- Ru2TiSi (space group Fm-3m): r2SCAN+rVV10 cell volume per atom 13 Å³/atom
- TbNi₂Ge₂ (space group I4/mmm): r2SCAN cell volume per atom 16 Å³/atom
- Ba₅Ge₃H (space group I4/mcm): r2SCAN+rVV10 cell volume per atom 33 Å³/atom
- CaAl₂O(BO₃)₂ (space group R3̄c): r2SCAN cell volume per atom 13 Å³/atom
- Na2PdF4 (space group P21/c): r2SCAN+rVV10 cell volume per atom 13 Å³/atom
- PtGa3 (space group Cmcm): r2SCAN cell volume per atom 17 Å³/atom
- LiTiON (space group P3̄m1): r2SCAN+rVV10 cell volume per atom 10 Å³/atom
- yttrium oxyiodide (YOI) (space group P4/nmm): r2SCAN+D4 cell volume per atom 24 Å³/atom
- γ-gallium(II) selenide: HSE06+D3 cell volume per atom 24 Å³/atom; vs experimental value: GaSe (P63/mmc): volume = 24.24 Å³/atom (diffraction)
- Tl₂MgF₄ (space group I4/mmm): r2SCAN+rVV10 cell volume per atom 16 Å³/atom